Al2Ru3Ti (space group Cmmm) by DFT (PBEsol) → θ_D from elastic constants 499.2 K
Nb5Si2P (space group Fmmm), As-on-P substitution, 1-in-4 replacement by DFT (PBEsol) → density of electronic states g(E) within roughly 0.4 eV on either side of the Fermi level 0.518 states/eV per atom
Sn2Pb2S3Se(10-10) surface (space group R-3m), 3.6 Å thick film by hybrid DFT (HSE06) → ionization potential (IP) 4.66 eV
Pb2SeTe (space group Pmn21), (100) surface, 11.4 Å film by hybrid DFT (HSE06) → calculated energy band gap 0.99 eV [experiment: bulk PbSe0.5Te0.5 (alloy, Fm-3m): band gap = 0.3 eV (300 K, optical gap)]